Calculated properties

Os2Fe4GaSn intermetallic (Amm2, no. 38), ε_biax = +1.2% in the (010) plane; MACE-MPA-0 (machine-learned potential); volume: 14 Å³ per atom
Nb4GaC2 (niobium gallium carbide) (R-3m, no. 166); PET-MAD-S 1.6 (machine-learned potential); volume: 14 Å³ per atom
NaC9H7O7 (P-1, no. 2), uniaxial [001] strain of -0.5%; PBEsol; volume: 10 Å³ per atom; vs experimental value: unstrained NaC9H7O7 (P-1): volume = 10.08 Å³/atom (296 K, diffraction)
Ca5Pt4 (C2/m), +1.5% biaxial strain in the (001) plane; SevenNet-0 (machine-learned potential); volume: 25 Å³ per atom
SbP3 (R3); LDA; volume: 21 Å³ per atom
Ge5 In2 Sn3 Sr4 Zn6 (Fmm2, no. 42), ε_biax = -0.75% in the (001) plane; r2SCAN+rVV10; volume: 23 Å³ per atom
Fr3KBr4 (Cmmm), -3% uniaxial strain along [010]; PBEsol; volume: 45 Å³ per atom
Au2 Hg1 Se4 Si1 (I-42m, no. 121); MACE-MPA-0 (machine-learned potential); volume: 26 Å³ per atom